[PBEsol] D019 Fe3Ge, spins up-down-up-down: max. atomic spin moment m_s = 1.775 μB; vs expt.: Fe3Ge (hexagonal kagome, Mn3Sn type, P63/mmc): ordered moment 2 μB (for Fe)
[rVV10] tetragonal S in I4/mmm: volume = 22.8 A^3/atom; vs expt.: S (Fddd): volume 25.52 Å³/atom (diffraction)
[r2SCAN] monoclinic NiPtBi3 in P21/m, at 6 GPa: volume = 21.9 A^3/atom
[PET-OMAD-S (machine-learned potential)] orthorhombic La2Pt8P in Amm2 (remark: without LO-TO splitting): highest-frequency Γ mode without LO–TO splitting = 431 cm-1
[PET-OMat-S (machine-learned potential)] orthorhombic Ba2IrPtIn4 in Amm2: volume = 27.5 A^3/atom
[MS-PBEl] trigonal Fe3PtNi2 in P3m1, on the lattice of Ru3PtNi2: density of states within about 0.2 eV of the Fermi energy = 1.011 states/eV per atom, spin polarization near E_F = -67.63 %, max. atomic spin moment m_s = 2.935 μB
[r²SCAN+D3(BJ)] nevskite (BiSe): unit-cell parameter a = 4.213 Å, lattice parameter c = 23.39 Å, calculated density = 7.977 g/cm^3, mean NN distance = 2.922 Å, d_min(Se–first shell) = 2.858 Å, longest Se–neighbour distance in the first coordination sphere = 3.095 Å; vs expt.: a = 5.99 Å (298 K), density 8.31 g/cm³ (nevskite, from X-ray cell)
[SevenNet-l3i5 (machine-learned potential)] trigonal In3Al3P2As4 in P3m1, +0.75% biaxial strain in the (0001) plane: strain-induced change in total energy = 1.058 meV per atom, average in-plane normal stress (+ tensile, − compressive) = 0.880 GPa
[r2SCAN] tetragonal Sn2CdS3 in I4/mmm, I4/mmm order: volume = 23.7 A^3/atom
[SevenNet-0 (machine-learned potential)] Ca2Ag2ZrSe4S in Cm: min. optical phonon freq. at Γ (imag. as negative) = 22.80 cm-1
[SCAN+rVV10] tetragonal MnC4N6 in P42/mnm (remark: not the ground state): average electron effective mass = 1.22 m_e
[PBEsol] rhombohedral Cr2Co3Sn2 in R3m, +1% biaxial strain in the (0001) plane: volume = 14.1 A^3/atom